At the revPBE+D3(BJ) level, CdI2-type tin(IV) selenide (-3% uniaxial strain along [1-100]) shows a cell volume per atom of 24.5 Å³/atom. In experiments on unstrained SnSe2 (P-3m1), the volume is 25.64 Å³/atom (diffraction).

According to DFT-LDA, Ga2AlNAs2 (I-4m2, tetragonal) has a cell volume per atom of 18.2 Å³/atom.

According to GGA-PBE, hafnium orthosilicate (HfSiO4) (C2, monoclinic) has a cell volume per atom of 23.7 Å³/atom. In the lab, HfSiO4 (I41/amd) shows a volume of 10.73 Å³/atom (diffraction).

According to LDA+U, manganese dichloride (MnCl2) (P-3m1, trigonal) (remark: not the ground state) has a cell volume per atom of 21.4 Å³/atom.

At the DFT-LDA level, Bi2SbS3 (P-3m1, trigonal) (at 0.5 GPa) shows a cell volume per atom of 22.8 Å³/atom.

According to MACE-MPA-0 (machine-learned potential), Au3Cu5Sb8 (P-3m1, trigonal) has a cell volume per atom of 21.7 Å³/atom.

According to GGA-PBEsol, Mg6LuHf (P-6m2, hexagonal) has a cell volume per atom of 22.3 Å³/atom.

At the rev-vdW-DF2 level, WMoS4 (P-6m2, hexagonal) (-1% biaxial strain in the (0001) plane) shows a cell volume per atom of 17.8 Å³/atom.

According to GFN1-xTB (tight binding), Al5P2As3 (R3m, rhombohedral) has a cell volume per atom of 21.5 Å³/atom.

According to PET-OMat-S (machine-learned potential), CdZnW2O8 (P2) (at 10 GPa) has a cell volume per atom of 11.6 Å³/atom.

According to SevenNet-l3i5 (machine-learned potential), Pb3Sn2O7 (I4/mmm) (at 10 GPa) has a cell volume per atom of 14.0 Å³/atom.

At the GGA-PBEsol level, InGaN2 (Cm) (+1.5% uniaxial strain along [001]) shows a cell volume per atom of 13.4 Å³/atom.